Simulation summary

- spinel CdAl2O4 (Fd-3m), +3% shear strain between [110] and [001]: BEEF-vdW calculated bandgap 2.7 eV
- Ta2O5 (Cmmm): DFT-LDA calculated bandgap 2.1 eV [expt.: Ta2O5 (phase not stated): band gap = 4.0 eV (approximate)]
- RbLaSeTe (R3m): DFT-LDA calculated bandgap 1.6 eV
- PtTe (R3̄m), ε_[11̄00] = +1.2%, uniaxial: rVV10 calculated bandgap 0.0 eV [expt.: unstrained PtTe (R-3m): band gap = 0 eV (a metal, no gap)]
- SrAuSi (P6₃/mmc): HSE06 hybrid DFT calculated bandgap 0.0 eV
- WReSSe₃ (Pmn2₁): r2SCAN meta-GGA calculated bandgap 0.0 eV
- CuPtNiAl₃ (P4mm): DFT (PBEsol) calculated bandgap 0.0 eV
- TiAl (titanium monoaluminide) (Fd3̄m): PBEsol+DMFT calculated bandgap 0.0 eV [expt.: TiAl (phase not stated): band gap = 0 eV (metallic, no gap)]
- PtCuS₂ (Pmna): DFT-LDA calculated bandgap 0.0 eV
- LiAuH₂ (R3̄m): HSE06 hybrid DFT calculated bandgap 0.9 eV
- hexagonal-diamond germanium: HSE06 hybrid DFT calculated bandgap 0.4 eV
- NiCuAl₂ (Fm3̄m): HSE06 hybrid DFT calculated bandgap 0.0 eV
- Hf8AlPb3 (P422): HSE06 hybrid DFT calculated bandgap 0.0 eV
- pyrite-type GeN₂ (Pa3̄), (001)-plane biaxial strain: +1%: r²SCAN-L calculated bandgap 2.4 eV
- SnTe (stannous telluride) (Cmcm): HISS calculated bandgap 0.0 eV [expt.: SnTe (rock-salt, Fm-3m): band gap = 0.3 eV (0 K, direct)]
- VNbC₂ (I4₁/amd), using the TaNbC₂ cell parameters: BEEF-vdW calculated bandgap 0.0 eV